First-principles data

| crystal | symmetry | case | measured | method | remark | highest phonon wavenumber at q = 0 (without LO–TO splitting) [1/cm] |
|---|---|---|---|---|---|---|
| Ga6AlAsSb6 | Imm2 | -0.5% uniaxial strain along [100] | - | DFT-PBEsol | without LO-TO splitting | 322 |
| CdSb2 | No. 98 | +0.75% biaxial strain in the (110) plane | - | MACE-MPA-0 (machine-learned potential) | without LO-TO splitting | 152 |
| LiRhS2 | No. 164 | - | - | r²SCAN+D3(BJ) | without LO-TO splitting | 338 |
| MgNScZr2 | No. 123 | - | - | SG4 | without LO-TO splitting | 530 |
| MgZnSeTe | Cc | - | - | DFT-r2SCAN | without LO-TO splitting | 288 |
| half-Heusler RhScTe | - | - | - | DFT-r2SCAN | without LO-TO splitting | 224 |
| ε-titanium(II) oxide | - | -2.4% biaxial strain in the (10-10) plane, other dimensions held | - | DFT-HSE06 | without LO-TO splitting | 646 |
| Ta2CO | P3m1 | - | - | MACE-MPA-0 (machine-learned potential) | without LO-TO splitting | 560 |
| Al6Y2Zr | No. 191 | - | - | DFT-PBEsol | without LO-TO splitting | 413 |
| Ti3Cu4 | I4/mmm | +2% biaxial strain in the (001) plane | - | DFT-r2SCAN | without LO-TO splitting | 315 |
| cadmium monosulfide | No. 136 | -1.2% uniaxial strain along [110] | CdS (F-43m): highest zone-centre phonon = 246 cm⁻¹ (film, 4.1 nm, 100 K, in situ resonant Raman) | DFT-PBEsol | without LO-TO splitting | 313 |
| SrPt3Sn2 | P6/mmm | - | - | DFT-HSE06 | without LO-TO splitting | 197 |
| Al2AuZr2 | No. 127 | - | - | DFT-PBEsol | without LO-TO splitting | 405 |
| Nb10CoRh | C2/m | -1.5% biaxial strain in the (100) plane | - | PET-OMat-S (machine-learned potential) | without LO-TO splitting | 244 |
| HfN3Sc2 | No. 71 | - | - | HSE12s | without LO-TO splitting | 593 |
| AlGa2Ir3 | No. 123 | - | - | DFT-HSE06 | without LO-TO splitting | 392 |
| InLuScZn | No. 139 | -1.5% biaxial strain in the (110) plane | - | DFT-r2SCAN | without LO-TO splitting | 213 |
| AlS | P63/mmc | at 3 GPa | - | DFT (LDA) | without LO-TO splitting | 524 |
| ordered In0.75Al0.25P0.25Sb0.75 | No. 160 | on the lattice of Ga3AlPSb3 | - | DFT-r2SCAN | without LO-TO splitting | 481 |
| AgLaY4 | No. 123 | - | - | SevenNet-0 (machine-learned potential) | without LO-TO splitting | 128 |
| AgInSe3Zr | No. 11 | - | - | DFT-r2SCAN | without LO-TO splitting | 227 |
| As5BGa4 | No. 160 | - | - | GFN1-xTB (tight binding) | without LO-TO splitting | 586 |
| Al2Ga3N4P | No. 160 | +1% biaxial strain in the (10-10) plane, other dimensions held | - | DFT-r2SCAN | without LO-TO splitting | 736 |
| tantalum monohydride | No. 66 | - | - | DFT-r2SCAN | without LO-TO splitting | 1503 |